Computed values

CuAl5 (No. 59), under 4.5 GPa pressure / EAM (force field) / atomic volume: 14 Å3/atom
VB2 (P63/mmc) / PBE / atomic volume: 8 Å3/atom; vs measured: VB2 (P6/mmm): volume = 7.82 Å³/atom (diffraction)
Sr2HfTiO6 (No. 38) / PBE / me*: 2.27 m_0
HfZrCN (No. 10), -0.5% uniaxial deformation along [001] / MS2 / mean density of states in a window of roughly ±0.2 eV centred on EF: 0.242 states/eV per atom
Hf2N2S (No. 194) / PBEsol / theoretical lowest direct bandgap: 1.901 eV
hexagonal Li3Sb (P63/mmc) / LDA / theoretical band gap: 0.3 eV; vs measured: band gap = 1.0 eV (α, Na3As type, thermal gap, approximate)
KFeCl3 (No. 62), (010)-plane biaxial strain: +1.5%, cell clamped out of plane / MACE-MPA-0 (machine-learned potential) / strain energy: 1.640 meV per atom / half-trace of the in-plane stress tensor (compression negative): 0.682 GPa
Na2LaBiSb (P4/nmm) / r²SCAN (remark: doubtful: it includes the strain energy of another functional's geometry) / heat of formation: -0.6 eV atom⁻¹